Zr4N5 in C2/m
functional: MACE-MPA-0 (machine-learned potential)
ΔEf: -1.63 eV per atom

LaBiO2 in R-3m
functional: MACE-MPA-0 (machine-learned potential)
G_VRH: 19.62 GPa
isotropic Young's modulus in the Voigt–Reuss–Hill (VRH) scheme: 54.78 GPa
elastic constant C11: 137.4 GPa
elastic constant C12: 67.49 GPa
elastic constant C13: 56.39 GPa
elastic constant C33: 152.6 GPa

molybdenum triboride (MoB3) in R-3m
functional: r2SCAN
bulk modulus K: 279 GPa

triiron boride (Fe3B) in I-42m, +3% biaxial strain in the (001) plane, other dimensions held
functional: HSE06
N(E) within ~0.4 eV of EF: 0.312 states/eV per atom
DOS spin polarization near EF: -37.22 %
largest single-site spin moment (m_max): 2.980 μB

CaS2C2O6Br6 in R-3
functional: SevenNet-0+D3(BJ) (machine-learned potential)
atomic volume: 20.3 Å³/atom

C6H12N3OP in R3m, at 8 GPa
functional: HSE06+D3
lattice constant a: 8.452 Å
cell parameter along the c axis: 6.956 Å
ρ_calc: 2.005 g/cm^3
average nearest-neighbor distance ⟨dNN⟩: 1.167 Å
shortest center-to-vertex distance in the C coordination polyhedron: 1.082 Å
distance from C to its farthest first-shell neighbor: 1.090 Å
measured: C6H12N3OP (R3m) at ambient pressure: a = 9.28, c = 7.301 Å (diffraction)

Ca6SO2F6 in P-31m
functional: r2SCAN+D3(BJ)-ATM
ε(0): 12.7

PdCo4Pt in P3m1
functional: SCAN+rVV10
N(E) within ~0.2 eV of EF: 0.730 states/eV per atom
DOS spin polarization near EF: -60.48 %
largest single-site spin moment (m_max): 2.000 μB